Computed values

- NbW4 (space group R-3m, rhombohedral), (11-20) surface plane: r²SCAN work function 4.69 eV
- Cr2SiB2 (space group Cmmm, orthorhombic), (041) surface plane, spin polarisation off: r²SCAN work function 4.60 eV
- Ta2Si (space group I4/mcm, tetragonal), (310) surface plane: r²SCAN work function 4.25 eV
- Sc2Ni4Ga3 (space group Cmce, orthorhombic), (011) surface plane, spin polarisation off: r²SCAN work function 4.17 eV
- spinel LiTi2O4 (space group Fd-3m, cubic), (111) surface plane: r²SCAN work function 2.95 eV
- Nb2Te (space group P4/nmm, tetragonal), (001) surface plane: r2SCAN+rVV10 work function 3.92 eV
- Sc2Fe3Si (space group P63/mmc), (10-11) surface: r²SCAN work function 3.30 eV
- L10 TiGa (space group P4/mmm, tetragonal), (110) surface plane: r²SCAN work function 4.08 eV
- Fe3Pt (space group P63/mmc, hexagonal), (10-10) surface plane: r²SCAN work function 4.66 eV
- CaPdGa (space group Pnma), (210) surface: r²SCAN work function 3.25 eV
- TiTe5 (space group Cmcm, orthorhombic), (010) surface plane: r2SCAN+rVV10 work function 4.52 eV
- ScTe5 (space group Cmcm, orthorhombic), (010) surface plane: r2SCAN+D4 work function 5.25 eV
- RuRh8 (space group I4/mmm, tetragonal), (211) surface plane: r²SCAN work function 4.69 eV
- Tm3MgRh4 (space group R-3m, rhombohedral), (01-18) surface plane: r²SCAN work function 3.80 eV
- Ca2Pt2In (space group C2/c, monoclinic), (11-1) surface plane: r²SCAN work function 3.31 eV
- ZrN (space group P63/mmc, hexagonal), (10-12) surface plane: r²SCAN work function 3.55 eV; vs lab value: ZrN (Fm-3m): work function 3.9 eV
- La2GdSi2 (space group P4/mbm, tetragonal), (310) surface plane: r²SCAN work function 3.11 eV
- CaNiIn4 (space group Cmcm, orthorhombic), (150) surface plane, spin polarisation off: GGA-PBEsol work function 3.89 eV
- Sc4Se3S (space group Cmmm, orthorhombic), (201) surface plane: r²SCAN work function 2.88 eV
- ZrPt8 (space group I4/mmm, tetragonal), (110) surface plane: r²SCAN work function 5.39 eV
- Nb2PdAl3 (space group P63/mmc, hexagonal), (21-30) surface plane: r²SCAN work function 4.28 eV
- TmTaB4 (space group Pbam), (010) surface: r²SCAN work function 4.55 eV
- Y2Bi2O (space group C2/m, monoclinic), (20-1) surface plane: r2SCAN+rVV10 work function 4.88 eV
- A15 V3Si (space group Pm-3n), (211) surface: r²SCAN work function 3.99 eV; vs lab value: V3Si (A15 (beta-tungsten structure), Pm-3n): work function 4.4 eV ((001) face, previous measurement quoted)
- Sc9Cd3O2 (space group P-3m1), (0001) surface: r²SCAN work function 3.97 eV
- Tm5Co2Au (space group I4/mcm, tetragonal), (101) surface plane: r²SCAN work function 2.88 eV
- V2SiC (space group P63/mmc, hexagonal), (10-12) surface plane: r²SCAN work function 3.79 eV
- Hf4WN4 (space group I4/m, tetragonal), (100) surface plane: r²SCAN work function 2.73 eV
- La3Nb8O24 (space group C2/m, monoclinic), (10-1) surface plane: r²SCAN work function 3.19 eV
- La4GaTe3 (space group P2/c, monoclinic), (010) surface plane: r²SCAN work function 2.93 eV
- Bi2InTe4 (space group R-3m, rhombohedral), (0001) surface plane: r2SCAN+rVV10 work function 4.77 eV
- YAu (space group Cmcm), (101) surface: r²SCAN work function 3.36 eV